Measurements on InF3 (R-3c) find a volume of 15.19 Å³/atom (diffraction). r2SCAN meta-GGA gives InF3 [R-3c] an atomic volume of 14.8 A^3/atom.
r2SCAN meta-GGA predicts that LiScS2 [R-3m, rhombohedral] has an effective mass of electrons of 0.61 m_0.
r2SCAN+rVV10 gives RaGa2Te4 [I422, tetragonal] (remark: without LO-TO splitting) a highest Γ-point phonon frequency of 234 cm-1.
r2SCAN+rVV10 predicts that Bi2Sn2Te5 [P-3m1, trigonal] has a magnetization M of 0.00 μ_B/atom.
PBEsol, of the electrons alone, at long wavelengths gives CoP2 [P21/c] an index of refraction (n) of 4.835 and a birefringence Δn of 0.126.
r2SCAN meta-GGA predicts that LiTlO2 [R-3m] has an atomic volume of 11.9 A^3/atom.
r2SCAN meta-GGA predicts that Ti2Mo3S10 [Cm, monoclinic] (wavelength: 633, thickness: 10) has a minimum ħω_p over polarizations of 0.66 eV, a second-highest principal plasma energy divided by the highest of 0.74, a reflectance at 633 nm of 31 %, a negative of the ratio of the real to the imaginary part of the permittivity at 633 nm of 0.00, a lightness index L* of 66 and a color coordinate a* of -5.
r2SCAN meta-GGA gives Ca2Nb2O7 (calcium pyroniobate) [Cc, monoclinic] an ion-clamped dielectric constant of 4.90, a minimum optical phonon frequency at q = 0 of 49 cm-1, a maximum zone-center phonon frequency with LO-TO splitting of 885 cm-1, a mean wavenumber of the polar vibrational modes of 97 cm-1 and an ionic contribution to the static dielectric constant of 95.4.
phonons alone in PBEsol, at 300 K predicts that LiBi2 [Fm-3m, cubic] has an electron λ_mfp(300 K) of 5.4 nm.
r2SCAN meta-GGA predicts that Y5Pt3 [Pnma, orthorhombic] has a crystal density of 8.64 g/cc, an atomisation energy per atom of 5.75 eV/atom and an electronic density of states at the Fermi level N(EF) of 0.902 per eV per atom.
DFT-LDA gives PdPtGe2Se2 [P21] a magnetization M of 0.00 μ_B/atom.
r2SCAN meta-GGA predicts that In5Sn3 [Pmma, orthorhombic] has a calculated bandgap energy of 0.00 eV.
HSE06+D3 gives Si3H2S [C2/m, monoclinic] a magnetization M of 0.00 μ_B/atom.
In the lab, SrSnO3 (Pnma) shows a band gap of 3.9 eV (powder, 295 K, UV-Vis-NIR reflectance). r2SCAN meta-GGA predicts that SrSnO3 [Imma] has a calculated bandgap energy of 2.56 eV.
r2SCAN meta-GGA gives LiAuIn4 [I4/mcm, tetragonal] a crystal density of 8.24 g/cc, a decomposition energy ΔEd (compound minus competing phases) of 25 meV/atom, an atomisation energy per atom of 2.70 eV/atom and an electronic density of states at the Fermi level N(EF) of 0.31 per eV per atom.
r2SCAN meta-GGA gives Li2CaHfF8 [I-4, tetragonal] a lattice thermal conductivity along the most conductive direction at room temperature (BTE, r2SCAN) of 4.17 W/m·K, a phonon mean free path at 50% cumulative lattice thermal conductivity at room temperature (BTE, r2SCAN) of 34.4 nm, an average lattice thermal conductivity κL at room temperature without isotope scattering (Boltzmann transport equation, r2SCAN) of 3.95 W/m·K and a four-phonon contribution to the total scattering rate of heat-carrying phonons at room temperature (BTE, r2SCAN) of 7 %.
r2SCAN+rVV10 predicts that RaZrS3 [Pnma, orthorhombic] has a magnetization M of 0.00 μ_B/atom.
DFT (PBEsol) gives Zr2Nb5 [I4/mmm, tetragonal] a crystal density of 8.17 g/cc and an electronic density of states at the Fermi level N(EF) of 1.53 per eV per atom.
r2SCAN+rVV10, averaged at 300 K predicts that BaAg2Se2 [I41/amd] has an average effective mass of holes of 0.70 m_0.
r2SCAN meta-GGA gives Na2Pb2O3 [C2/c, monoclinic] an atomic volume of 19.6 A^3/atom.
HSE06 hybrid DFT gives Hf2O(PO4)2 (hafnium oxyphosphate) [Cmce, orthorhombic] a magnetization M of 0.00 μ_B/atom.
r2SCAN+rVV10 predicts that NaInSe2 [I-42d] has a magnetization M of 0.00 μ_B/atom.
r2SCAN meta-GGA predicts that Sm2VO4(PO4) [Pc] has a bulk modulus of 124 GPa.
Experimentally, ThSe2 (Pnma) has a density of 8.5 g/cm³. rev-vdW-DF2 predicts that ThSe2 (thorium(IV) selenide) [Amm2, orthorhombic] has a crystal density of 8.52 g/cc and a decomposition energy ΔEd (compound minus competing phases) of -65 meV/atom.